DFT results

crystal, symmetry, case, theory, remark, result, experimental value
Cs2SeCl4Br2, I4/mmm, +3% biaxial strain in the (001) plane, PBEsol, -, static permittivity 8, -
intermetallic Hf2Cu, "P4/mmm, tetragonal", -, PBEsol, -, "density of states within about 0.2 eV of the Fermi level 1.033 states/eV per atom; Drude plasma energy (mean over directions) 3.463 eV; Drude plasma energy (in the basal plane) 3.613 eV; Drude plasma energy (along c) 3.141 eV; resistivity times mean free path, ρλ (mean over directions) 13.55 10⁻¹⁶ Ω m²; resistivity times mean free path, ρλ (in the basal plane) 12.19 10⁻¹⁶ Ω m²", -
intermetallic LaNiBi, "F-43m, cubic", -, LDA, -, hole mass (harmonic mean over directions) 0.205 m_e; shear modulus (Hill average) 44.83 GPa; Young's modulus (Hill average) 114.8 GPa; elastic constant C11 195.7 GPa; elastic constant C12 33.23 GPa, -
intermetallic Ta6PtSn, "Pm-3, cubic", -, SevenNet-0 (machine-learned potential), -, lowest optical phonon at the zone centre (negative if imaginary) 79.40 cm⁻¹, -
rubidium barium tantalum oxide (RbBa2TaO5), "Immm, orthorhombic", (010) in-plane biaxial strain of +0.8%, PBEsol, -, volume 18 Å³ per atom, -
intermetallic Y2ZnFe3, "R-3m, rhombohedral", -, rVV10, -, net moment 0.7 μB per atom, -
ScO2, P-1, +3% uniaxial strain along [001], PBEsol, -, volume 11 Å³ per atom, -
indium (In), "I4/mmm, tetragonal", (100) in-plane biaxial strain of +3%, r2SCAN, -, volume 27 Å³ per atom, unstrained In (I4/mmm): volume 26.14 Å³/atom (diffraction)
intermetallic CoNiCuAl2, "P3m1, trigonal", -, r2SCAN, -, lattice constant a 3.926 Å; lattice constant c 4.852 Å; density 6.028 g/cm³; mean distance to the nearest neighbour 2.378 Å, -
intermetallic AlNbPt2, "P4/mmm, tetragonal", -, PET-OMAD-S (machine-learned potential), -, volume 15 Å³ per atom, -
SrMgF4, I41/a, -, PBEsol, -, density 3.710 g/cm³; mean distance to the nearest neighbour 1.999 Å; lattice constant a 5.418 Å; lattice constant c 11.46 Å; mean distance from the Mg site to its 4 nearest neighbours 1.906 Å, "SrMgF4 (Cmcm): density 3.9 g/cm³ (X-ray density, X-ray powder diffraction)"
Au2AsPSe8, "P1, triclinic", -, rVV10, -, calculated band gap 0.6 eV, -
cadmium mercury zinc selenide (CdHg3Zn2Se6), "P3m1, trigonal", -, r2SCANh, -, calculated smallest direct gap 0.627 eV, -
niobium disulfide (NbS2), "P63/mmc, hexagonal", -, SCAN+rVV10, -, density of states within about 0.4 eV of the Fermi level 0.577 states/eV per atom, -
yttrium palladium phosphide (YPd2P2), "P4/mmm, tetragonal", -, HSE03+SOC, -, volume 17 Å³ per atom, -
Mg2CoPtCu4, I4/mmm, -, SevenNet-l3i5 (machine-learned potential), not the ground state, lowest optical phonon at the zone centre (negative if imaginary) 40.87 cm⁻¹, -